Ag<sub>2</sub>HgBr<sub>4</sub> (silver tetrabromomercurate) in Fd-3m, #227 by r2SCAN+rVV10 => bulk modulus 42 GPa
barytocalcite Ba<sub>0.5</sub>Ca<sub>0.5</sub>CO<sub>3</sub> by DFT-r2SCAN => bulk modulus 64 GPa [expt.: bulk modulus = 57 GPa (barytocalcite, monoclinic, single crystal, 300 K, high-pressure single-crystal and powder XRD)]
LiNdTeS in R-3m, #166 by DFT-r2SCAN => bulk modulus 39 GPa
elpasolite Cs<sub>2</sub>KCeF<sub>6</sub> by DFT-r2SCAN => bulk modulus 32 GPa
MoO<sub>3</sub> (molybdenum(VI) oxide) in P2<sub>1</sub>/c, #14 by r2SCAN+rVV10 => bulk modulus 46 GPa
Ruddlesden–Popper potassium tetrafluoronickelate by r2SCAN+rVV10 => bulk modulus 59 GPa [expt.: bulk modulus = 56.3 GPa (powder, 300 K, Murnaghan fit, X-ray diffraction)]
TaZn3 in Pm-3m by DFT-r2SCAN => bulk modulus 146 GPa
TiFeSi in P-62m, #189, ISPIN = 1 by DFT-r2SCAN => bulk modulus 203 GPa
Mn3NiSi4 in R3, no spin by DFT-r2SCAN => bulk modulus 229 GPa
Sr<sub>2</sub>PtIrO<sub>5</sub> in P4/m, #83, ISPIN = 1 by DFT-r2SCAN => bulk modulus 167 GPa
Li<sub>5</sub>EuPb<sub>2</sub> in P4/mmm, #123 by DFT-r2SCAN => bulk modulus 30 GPa
CsTaO<sub>2</sub>Cl<sub>2</sub> in P-62m, #189 by r2SCAN+rVV10 => bulk modulus 37 GPa